TaWMoAs$_{3}$ [P3m1] by SevenNet-0 (machine-learned potential) => minimum optical phonon frequency ω$_{min}$ at the Γ point (imaginary modes negative) 69.51 1/cm
rocksalt table salt by PW91 => calculated energy band gap 5.18 eV [expt.: band gap 8.5 eV (NaCl structure, approximate value)]
niobium mononitride (NbN) [P6$_{3}$mc] by SevenNet-l3i5 (machine-learned potential) => volume per atom 13.4 Å3/atom [expt.: NbN (Fm-3m): volume 10.50 Å³/atom (diffraction)]
NaLiO [F-43m] by DFT-PBEsol (remark: doubtful: the cell and its end members may not have kept one structure) => enthalpy of mixing ΔH$_{mix}$ from the Fm$\bar{3}$m end members Li$_{2}$O and Na$_{2}$O 139.4 meV per atom
B1 lutetium monosulfide by PET-OMAD-S (machine-learned potential) => ΔE$_{f}$ -1.79 eV atom⁻¹ [expt.: formation enthalpy -416.6 kJ/mol (powder, 298 K, Knudsen effusion mass spectrometry with Gibbs-Duhem integration)]
YZnPb [F$\bar{4}$3m] by LAK => calculated energy band gap 0.00 eV
wurtzite InN [P63mc], at 10 GPa by DFT-PBEsol => Hill shear modulus 48.90 GPa, VRH Young's modulus 134.5 GPa, elastic stiffness c11 252.6 GPa, elastic stiffness c12 156.9 GPa, elastic stiffness c13 136.8 GPa, elastic stiffness c33 257.0 GPa [expt.: InN (P63mc): C11 225 GPa (film, grazing-incidence inelastic x-ray scattering), C13 108 GPa (film, grazing-incidence inelastic x-ray scattering), C33 265 GPa (film, grazing-incidence inelastic x-ray scattering); InN (wurtzite, P63mc) at ambient pressure: C12 104 GPa (300 K)]
IrAu [P-6m2] by DFT-PBE => ΔE$_{f}$ 0.44 eV atom⁻¹